We ran r²SCAN shifted to the HSE06 gap on CaCuScTe2S (space group Cmcm) and found that its n_a(589 nm) is 3.29, its n_b(589 nm) is 3.55 and its refractive index for 589 nm light polarised parallel to the c-axis is 3.44.
When MgMn3Cl8 (space group R-3m) is calculated with r²SCAN+U+rVV10 shifted to the HSE06 gap, the ordinary refractive index at 589 nm is 1.83 and the refractive index for 589 nm light polarised parallel to the c-axis is 1.79.
When wurtzite BeS (space group P63mc) is calculated with r²SCAN shifted to the HSE06 gap, the ordinary refractive index at 589 nm is 2.27 and the refractive index for 589 nm light polarised parallel to the c-axis is 2.29.
We ran r²SCAN+rVV10 shifted to the HSE06 gap on C20H18Br2O4 (space group P-1) and found that its refractive index at 589 nm in a direction 23° from the b axis is 1.72, its index of refraction at 589 nm along a principal axis tilted 41° from a is 1.84 and its refractive index at 38° from [001] at a wavelength of 589 nm is 2.03.
We ran r²SCAN shifted to the HSE06 gap on Tb3SbO7 (space group Cmcm) and found that its n_a(589 nm) is 1.97, its n_b(589 nm) is 1.97 and its refractive index for 589 nm light polarised parallel to the c-axis is 1.96.
We ran r²SCAN+rVV10 shifted to the HSE06 gap on NH4VO3 (space group Pbcm) and found that its n_a(589 nm) is 1.98, its n_b(589 nm) is 1.98 and its refractive index for 589 nm light polarised parallel to the c-axis is 1.84. Measurements on it find a refractive index of 1.828 (powder, at 589 nm, least principal value, grain immersion in white light) and a refractive index of 1.9 (powder, at 589 nm, middle principal value, grain immersion in white light).
When Fr2Cd2Te3 (space group C2/m) is calculated with r²SCAN+rVV10 shifted to the HSE06 gap, the n_b(589 nm) is 2.56, the refractive index at 24° from [001] at a wavelength of 589 nm is 2.66 and the index of refraction at 589 nm along a principal axis tilted 64° from a is 2.90.
When Ba2Mg7H18 (space group P-1) is calculated with r²SCAN shifted to the HSE06 gap, the refractive index at 42° from [001] at a wavelength of 589 nm is 1.97, the index of refraction at 589 nm along a principal axis tilted 48° from a is 1.98 and the refractive index at 589 nm in a direction 33° from the b axis is 1.98.
When EuBr2 (europous bromide) (space group P4/n) is calculated with r²SCAN+rVV10 shifted to the HSE06 gap, the ordinary refractive index at 589 nm is 1.93 and the refractive index for 589 nm light polarised parallel to the c-axis is 1.91.
When CoSnS (space group P21/c) is calculated with r²SCAN shifted to the HSE06 gap, the refractive index n at 589 nm for polarisation normal to (100) is 4.34, the n_b(589 nm) is 4.24 and the refractive index for 589 nm light polarised parallel to the c-axis is 4.44.
When BiI2Br (space group C2/m) is calculated with r²SCAN shifted to the HSE06 gap + SOC, the refractive index at 39° from [001] at a wavelength of 589 nm is 2.96, the n_b(589 nm) is 3.18 and the index of refraction at 589 nm along a principal axis tilted 19° from a is 3.67.
We ran r²SCAN shifted to the HSE06 gap on Sr2Nb2O7 (space group C2/m) and found that its index of refraction at 589 nm along a principal axis tilted 14° from a is 1.82, its refractive index at 26° from [001] at a wavelength of 589 nm is 1.85 and its n_b(589 nm) is 1.87. In experiments on Sr2Nb2O7 (Cmc21), the refractive index is 2.16 (at 589 nm, middle principal value).
When MnTi2SbO8 (space group Cmmm) is calculated with r²SCAN+U shifted to the HSE06 gap, the n_a(589 nm) is 2.21, the n_b(589 nm) is 2.24 and the refractive index for 589 nm light polarised parallel to the c-axis is 2.45.
We ran r²SCAN+rVV10 shifted to the HSE06 gap on C10H8Hg2N6S4 (space group C2/c) and found that its index of refraction at 589 nm along a principal axis tilted 12° from a is 1.89, its n_b(589 nm) is 2.00 and its refractive index at 37° from [001] at a wavelength of 589 nm is 2.08.
When Fr2RbPdF6 (space group I4/mmm) is calculated with r²SCAN shifted to the HSE06 gap, the ordinary refractive index at 589 nm is 1.63 and the refractive index for 589 nm light polarised parallel to the c-axis is 1.62.
When KMo2O6F (space group C2/c) is calculated with r²SCAN shifted to the HSE06 gap, the index of refraction at 589 nm along a principal axis tilted 13° from a is 2.00, the refractive index at 40° from [001] at a wavelength of 589 nm is 2.19 and the n_b(589 nm) is 2.30.